DFT results

Formula; Symmetry; Case; Theory; Average volume per atom [Å³ per atom]; experimental value
SnCSi6; R3m; (0001) biaxial strain, ε = +1.5%; DFT-PBE; 20; -
kesterite-type SnZnCu2S4; -; -; DFT-PBE; 20; volume 20.02 Å³/atom (293 K, diffraction)
GeSi4C5; Cm; under uniaxial strain of +3% in the [010] direction; PET-OMAD-S (machine-learned potential); 11; -
CsCl-type ZrCu; -; -; DFT-r2SCAN; 17; -
Be3ZnO3Se; Pm; +1.5% uniaxial strain along [100]; SevenNet-0+D3(BJ) (machine-learned potential); 11; -
Al2GaN3; P3m1; (0001) biaxial strain, ε = +2%; DFT-PBE; 11; -
SnGe; P63mc; -; PET-MAD-S 1.6 (machine-learned potential); 29; -
ZnHgPb6Se8; P2/m; (001) biaxial strain, ε = -1.2%; MACE-MPA-0 (machine-learned potential); 30; -
Nb3TaC2N2; Cm; under uniaxial strain of -2% in the [010] direction; PET-OMat-S (machine-learned potential); 13; -
Sn2Cu2AuAg3; Amm2; P = 15 GPa; MACE-MPA-0 (machine-learned potential); 16; -
RuSrSe3; Pm-3m; -; DFT-PBE; 25; -
TiSnPb2O6; I4/m; -; DFT-PBE; 13; -
SiO2; P6222; -0.5% uniaxial strain along [0001]; Vashishta (force field); 13; unstrained SiO2 (P6222): volume 13.23 Å³/atom (diffraction)
NbTaC2; P-6m2; (0001) biaxial strain, ε = -0.8%; DFT-PBEsol; 13; -
NbTi9; P-6m2; -; DFT-r2SCAN; 17; -
TiHfSr2O6; P4/m; (001) biaxial strain, ε = +0.75%; DFT-PBE; 13; -